Calculated properties

the sodium vanadium sulfide NaVS2 (C2/m, monoclinic) (under biaxial strain of +4.5% in the (001) plane) was studied in MACE-MPA-0 (machine-learned potential), where its volume per atom equals 18.9 Å3/atom. In experiments on unstrained NaVS2 (R3m), the volume is 16.98 Å³/atom (diffraction).